Experiment gives NbN (Fm-3m) a plasma energy of 10.6 eV (film, ellipsometry) and a plasma energy of 7.17 eV (film, 295 K, Drude-Lorentz fit to published optical spectra). Within LDA, WC-type NbN [P-6m2] is found to have a DOS within ~0.2 eV of EF of 0.124 states/eV per atom, a Drude plasma energy ħω_p averaged over directions of 1.839 eV, an in-plane Drude plasma frequency of 1.949 eV, a direction-averaged ρλ of 49.41 10⁻¹⁶ Ω m², an in-plane ρ0 × λ (⊥ c) of 44.29 10⁻¹⁶ Ω m² and a ρλ product along [001] of 64.26 10⁻¹⁶ Ω m².

Within PBE, tetragonal BaRu2P2 [#139] is found to have a DOS within ~0.2 eV of EF of 0.340 states/eV per atom.